Simulation summary

We ran DFT-PBE on molybdenum [No. 229] and found that its volume is 15.8 Å³ per atom. In experiments on it, the volume is 15.57 Å³/atom (diffraction).
We ran PET-OMat-S (machine-learned potential) on CSi9 [R3m] and found that its formation energy is 0.18 eV per atom.
We ran MACE-MPA-0+D3(BJ) (machine-learned potential) on MgGa₂SiO₆ [No. 187] and found that its formation energy is -2.20 eV per atom.
When Li₂TiWF₁₂ [No. 166] (under biaxial strain of +3% in the (0001) plane, other dimensions fixed) is calculated with DFT (LDA) (remark: doubtful), the hole mass (harmonic mean over directions) is 6.589 m_e.
We ran DFT-PBE on manganese sulfide [No. 119] (+1% equibiaxial strain in (001)) and found that its lattice constant a is 3.957 Å, its lattice constant c is 5.315 Å, its density is 3.473 g/cm³, its mean distance to the nearest neighbour is 2.383 Å, its shortest distance from S to its first shell of neighbours is 2.383 Å and its longest distance from S to its first shell of neighbours is 2.383 Å. In the lab, unstrained MnS (Fm-3m) shows a density of 4 g/cm³ (green form).
When BaMgTi₂O₆ [No. 38] is calculated with DFT-PBEsol, the calculated smallest direct gap is 3.220 eV.
When B2 titanium aluminide [No. 221] is calculated with SevenNet-l3i5 (machine-learned potential), the volume is 16.2 Å³ per atom.
We ran DFT-r2SCAN on Hf₂Ti₃CN₄ [No. 160] (-2% equibiaxial strain in (0001)) and found that its density of states within about 0.2 eV of the Fermi level is 0.342 states/eV per atom.
When α-molybdenum monoboride (-2.4% equibiaxial strain in (001)) is calculated with DFT (LDA), the strain normal to the (001) plane is 1.790 %.
We ran r2SCAN+D3(BJ) on TaMo₂ReS₈ [No. 10] (at a pressure of 3 GPa) and found that its lattice constant a is 5.521 Å, its lattice constant b is 3.195 Å, its lattice constant c is 11.80 Å, its density is 6.580 g/cm³, its mean distance to the nearest neighbour is 2.407 Å and its shortest distance from S to its first shell of neighbours is 2.394 Å.
When Cu2InAlO4 [C2/m] (-1% uniaxial strain along [100]) is calculated with DFT-PBEsol, the energy relative to the unstrained cell is 1.243 meV/atom.
When Sc₂OSeTe [No. 8] is calculated with LAK (remark: doubtful: the cells may differ in a second way, such as a distortion that only some of them made, so their differences needn't come from the stated change), the density of states within about 0.4 eV of the Fermi level is 0.086 states/eV per atom.
When SnCoPF [No. 123] is calculated with DFT-PBE, the density of states within about 0.2 eV of the Fermi level is 0.638 states/eV per atom, the mean Fermi velocity is 3.859 10⁵ m/s, the spin polarisation near the Fermi level is -75.25 %, the shear modulus (Hill average) is 28.77 GPa, the Young's modulus (Hill average) is 74.50 GPa and the elastic constant C11 is 76.79 GPa.
We ran DFT (LDA) on CaCdSn [No. 189] and found that its lattice constant a is 7.477 Å, its lattice constant c is 4.570 Å, its density is 6.107 g/cm³ and its mean distance to the nearest neighbour is 2.975 Å. In experiments on CaCdSn (P-62m), a = 7.627, c = 4.7 Å (single crystal, powder XRD).
We ran DFT-PBE on TaSb [P63/mmc] and found that its calculated band gap is 0.00 eV.
When HfCo₄Al₈ [No. 139] (+3% equibiaxial strain in (110)) is calculated with MACE-MPA-0 (machine-learned potential), the energy relative to the unstrained cell is 20.65 meV/atom and the mean in-plane stress, positive in tension is 7.603 GPa.
We ran DFT-PBEsol on CoNi2Ge6 [I4/mmm] (+1% biaxial strain in the (001) plane) and found that its calculated band gap is 0.00 eV.
When LaKO₂ [No. 194] (at a pressure of 1.5 GPa) is calculated with HSE06@PBE, the calculated band gap is 2.58 eV.
When HfV3O8 [C2/m] is calculated with DFT-PBEsol, the density is 6.082 g/cm³, the mean distance to the nearest neighbour is 1.929 Å, the lattice constant a is 9.181 Å, the lattice constant b is 5.900 Å, the lattice constant c is 4.631 Å and the β of the conventional cell is 90.68 °.
We ran DFT-PBE on La₂ScGaO₆ [No. 123] and found that its electron effective mass is 0.71 electron masses.
When lead zirconate [No. 99] is calculated with DFT-PBEsol, the volume is 14.4 Å³ per atom. In the lab, PbZrO3 (Pbam) shows a volume of 14.25 Å³/atom (300 K, diffraction).
When beta-quartz silica (under uniaxial strain of +0.5% in the [0001] direction) is calculated with DFT-HSE06, the calculated smallest direct gap is 7.691 eV. When unstrained SiO2 (P42/mnm) is measured, the optical gap is 8.75 eV (single crystal, 290 K, optical absorption threshold).
We ran SevenNet-l3i5 (machine-learned potential) on Hf3Nb3Al6C10 [P-3m1] and found that its formation energy is -0.50 eV per atom.
We ran PET-OMAD-S (machine-learned potential) on orthorhombic TiNiSi [No. 62] (-1% equibiaxial strain in (001)) and found that its volume is 12.6 Å³ per atom. In experiments on unstrained TiNiSi (Pnma), the volume is 13.19 Å³/atom (diffraction).
When Co2Ni2SiGe3 [Pm] (-0.8% biaxial strain in the (001) plane) is calculated with DFT (LDA), the volume is 12.1 Å³ per atom.
When Pd2GeSi [P21] (+1.6% biaxial strain in the (001) plane) is calculated with DFT-PBEsol, the volume is 14.9 Å³ per atom.
When a sheet of BiSbTe3 is calculated with PBE+D3(BJ), the electron affinity is 4.23 eV.
When TaNbB₂ [No. 11] (P21/m site ordering, fraction of unlike pairs = 60%) is calculated with DFT-PBEsol, the density is 11.01 g/cm³ and the mean distance to the nearest neighbour is 2.135 Å.
We ran DFT-PBEsol on CaCuSnO₄ [No. 107] (at a pressure of 3 GPa) and found that its density of states within about 0.2 eV of the Fermi level is 0.103 states/eV per atom.
We ran PBE+D3 on In₂GeSiO₇ [No. 8] (-3% equibiaxial strain in (001)) and found that its hole mass (harmonic mean over directions) is 1.808 m_e.
We ran PBE+D3 on SnSi₃O₈ [No. 10] (remark: doubtful: it includes the strain energy of another functional's geometry) and found that its formation energy is -2.30 eV per atom.
We ran r2SCAN+D3(BJ)-ATM on InAl₂Sb₃ [No. 1] (under uniaxial strain of +1.5% in the [001] direction) and found that its hole mass (harmonic mean over directions) is 0.153 m_e, its energy relative to the unstrained cell is 1.618 meV/atom and its uniaxial stress, positive in tension is 1.136 GPa.